With PBEsol, we obtain for the (110) surface of FeRu (P4/mmm) (9.1 Å film) (remark: doubtful) a work function of 4.99 eV.
Calculations on a neutral native Ga interstitial in AlGaIn₂N₄ (I4̄) (pure-element reservoirs, 32-atom supercell) with PET-OMat-S (machine-learned potential) yield an energy of formation of 6.14 eV.
Calculations on NiAl2 (P-3m1) with PBE yield a calculated Eg of 0.00 eV.
Calculations on tetragonal SiS2 (I-42d) with PBE yield a volume per atom of 23.1 A^3/atom. Experimentally, it has a volume of 21.34 Å³/atom (diffraction).
With r2SCAN, we obtain for the (001) face of diiron arsenide (P4/nmm) (thickness t = 5.8 Å) a N(E) within ~0.2 eV of EF of 0.872 states/eV per atom, a spin polarization ratio near the Fermi energy of -44.14 % and a maximum spin magnetic moment on a single atom of 2.734 μ_B.
Calculations on PdNiSi2 (P21/m) with MACE-MPA-0 (machine-learned potential) yield a compression modulus of 158 GPa.
With HSE06, we obtain for the (010) face of ZnHgCdTe₃ (Imm2) (thickness t = 9.0 Å) an electron affinity χ of 3.61 eV.
With PBEsol, we obtain for the (001) face of lead difluoride (P2₁2₁2₁) (thickness t = 8.0 Å) a mean nearest-neighbour distance of 2.238 angstrom, a separation of the film's two opposite outermost atomic planes of 6.410 angstrom and a smallest interatomic separation of 2.226 angstrom.
Calculations on the (100) surface of ZrTiSi2 (Pmn21) (3.7 Å film) with PBE (remark: doubtful: it includes the strain energy of another functional's geometry) yield a surface energy of 1.88 J/m².
Calculations on a Hg atom occupying a Ga lattice site (site 2 of 2) in Ga₂In₂As₃Sb (R3m) (1 out of 8) with PBE (remark: doubtful: it includes the strain energy of another functional's geometry) yield a substitutional energy of 1.00 eV.
With r2SCAN, we obtain for the (112̄0) face of VHfN₂ (P6̄m2) (thickness t = 8.8 Å) a surface energy of 2.15 J/m².
Calculations on Nb₂VTaO₁₀ (P1) with PBE yield a calculated Eg of 1.66 eV.
With MACE-MPA-0 (machine-learned potential), we obtain for a neutral missing Ta atom (site 1 of 3) in Ta₅ZrC₆ (P3̄m1) (pure-element reservoirs, 36-atom supercell) an energy of formation of 4.06 eV.
Calculations on the (001) face of titanium(III) nitride (thickness t = 10.5 Å) with WC yield a work function of 2.92 eV. Measurements on TiN (Fm-3m) find a work function of 4.5 eV.
With MACE-MPA-0 (machine-learned potential), we obtain for a neutral missing Se atom (next to 2 Bi and 4 Sb) in a sheet of BiSb₃Se₃Te₃ (pure-element reservoirs, 20-atom supercell) an energy of formation of 1.50 eV.
With PBEsol, we obtain for HfTiCN (R3m) a N(E) within ~0.2 eV of EF of 0.296 states/eV per atom and an average vF of 6.712 10⁵ m/s.
With LAK, we obtain for GdCl3 (P63/m) a maximum spin magnetic moment on a single atom of 6.717 μ_B.
Calculations on Cl substituting for I in Ba2AgO6I (Fm-3m) (1 in 4) with PBE (remark: doubtful: it includes the strain energy of another functional's geometry) yield a substitutional energy of 3.54 eV.
With HSE06@PBE, we obtain for the (0001) face of Mg₂CaSb₂ (P3̄m1) (thickness t = 14.9 Å) a VBM depth below vacuum of 4.19 eV.
Calculations on the (11-20) surface of MgScAlO4 (R3m) (8.1 Å film) with PBEsol yield a surface energy of 1.33 J/m².
Calculations on MnCs₂S₂ (Ibam) with PBE yield a magnetization M of 1.00 μB/atom.
Calculations on the (001) face of zinc tin trioxide (C2/m) (thickness t = 17.4 Å) with MACE-MPA-0 (machine-learned potential) yield a surface energy of 0.61 J/m².
With PET-OMat-S (machine-learned potential), we obtain for MnFe3 (Pm-3m) a Voigt–Reuss–Hill shear modulus of 68.84 GPa, a Young's modulus (Voigt–Reuss–Hill average) of 142.2 GPa, a largest normal-mode wavenumber at the simulation cell's Brillouin-zone center of 245.7 cm⁻¹, a mixing enthalpy (reference states: Fe and Mn, both in space group Fm3̄m) of -15.00 meV per atom, a Poisson's ratio (Voigt–Reuss–Hill average) of 0.033 and a longitudinal wave velocity of the polycrystalline aggregate of 4.131 km/s.
Calculations on a neutral missing O atom (site 2 of 4) in ZnMg₂O₃ (P1̄) (pure-element reservoirs, 24-atom supercell) with SevenNet-l3i5 (machine-learned potential) yield an energy of formation of 6.05 eV.